DFT results

* SnCoMgO4 [Imma, no. 74]: HSE06 hybrid DFT theoretical band gap 3.09 eV
* RbCs6SiAs7S15 [P1, no. 1]: HSE06 hybrid DFT theoretical band gap 2.76 eV
* Hf3N4 [Pnma, no. 62]: an optimally tuned hybrid with spin-orbit coupling theoretical band gap 1.89 eV [experiment: Hf3N4 (I-43d): band gap = 1.8 eV (at an unstated temperature, by x-ray absorption and emission)]
* Ga2HgO4 [Fd-3m, no. 227]: HSEsol theoretical band gap 2.24 eV
* SnGeO2F4 [C2/m, no. 12]: HSE06 hybrid DFT theoretical band gap 4.70 eV
* SnCd2GeN4 [I-4, no. 82]: HSE06 hybrid DFT theoretical band gap 1.24 eV
* In8Ag8SbTe7S7At [P1, no. 1]: HSEsol theoretical band gap 0.49 eV
* ordered Sr0.25Ca0.75O [Pm-3m, no. 221]: HSEsol theoretical band gap 4.88 eV
* Li2Cr2O7 [Pnma]: r²SCAN+rVV10 theoretical band gap 2.98 eV
* BiAc3S3 [P213, no. 198]: G0W0 with spin-orbit coupling theoretical band gap 1.65 eV
* CuBi2B2O7 [P-421m, no. 113]: HSE06+D3 theoretical band gap 2.74 eV
* SeO2 [P212121]: G0W0 with spin-orbit coupling theoretical band gap 5.10 eV